Calculated properties

| Crystal | Symmetry | System | Functional | Result | experiment |
|---|---|---|---|---|---|
| BiCu | P6₃/mmc | +3.6% uniaxial strain along [1-100] | PBEsol | length of lattice vector a 4.443 angstrom; lattice parameter c 5.056 angstrom; density 10.76 g/cm^3; mean nearest-neighbour distance 2.675 angstrom; smallest first-neighbour distance of copper 2.528 angstrom; maximum distance from Cu to its first-shell neighbors 2.850 angstrom | - |
| MoNb₃O₆ | R3 | +1% biaxial strain in the (0001) plane | r²SCAN | length of lattice vector a 4.931 angstrom; lattice parameter c 16.28 angstrom; density 6.839 g/cm^3; mean nearest-neighbour distance 2.094 angstrom; smallest first-neighbour distance of oxygen 2.088 angstrom; maximum distance from O to its first-shell neighbors 2.169 angstrom | - |
| ordered Si₀.₅Ge₀.₅ | P6̄m2 | - | PBEsol | length of lattice vector a 3.902 angstrom; lattice parameter c 6.442 angstrom; density 3.937 g/cm^3; mean nearest-neighbour distance 2.378 angstrom; smallest first-neighbour distance of silicon 2.363 angstrom; maximum distance from Si to its first-shell neighbors 2.394 angstrom | - |
| ordered W₀.₆Mo₀.₄ | Fmmm | -2% biaxial strain in the (001) plane | PBEsol | length of lattice vector a 3.082 angstrom; lattice parameter b 4.363 angstrom; lattice parameter c 22.64 angstrom; density 16.21 g/cm^3; mean nearest-neighbour distance 2.671 angstrom; smallest first-neighbour distance of molybdenum 2.671 angstrom | - |
| MoO₉W₂ | P3̄m1 | - | r²SCAN | length of lattice vector a 5.379 angstrom; lattice parameter c 6.586 angstrom; density 6.115 g/cm^3; mean nearest-neighbour distance 1.899 angstrom | - |
| iron(III) oxychloride | P2/c | - | rVV10 | length of lattice vector a 3.410 angstrom; lattice parameter b 7.797 angstrom; lattice parameter c 4.958 angstrom; density 3.663 g/cm^3; mean nearest-neighbour distance 2.064 angstrom; interaxial angle β in the conventional cell 132.5 ° | FeOCl (Pmmn): density 3.606 g/cm³ (single crystal, X-ray density) |
| BaFe₂HfO₆ | R3 | - | PBE | length of lattice vector a 5.495 angstrom; lattice parameter c 14.56 angstrom; density 6.850 g/cm^3; mean nearest-neighbour distance 2.034 angstrom; smallest first-neighbour distance of oxygen 1.925 angstrom; maximum distance from O to its first-shell neighbors 2.267 angstrom | - |
| α-germanium(II) telluride | - | -1.6% biaxial strain in the (11-20) plane | PBEsol | length of lattice vector a 4.121 angstrom; lattice parameter c 10.32 angstrom; density 6.501 g/cm^3; mean nearest-neighbour distance 2.809 angstrom; smallest first-neighbour distance of germanium 2.809 angstrom; maximum distance from Ge to its first-shell neighbors 3.094 angstrom | unstrained GeTe (R3m): a = 4.162, c = 10.672 Å (polycrystal, 295 K, XRD); unstrained GeTe (rhombohedral, low-temperature, R3m): density 6.2 g/cm³ (experimental density) |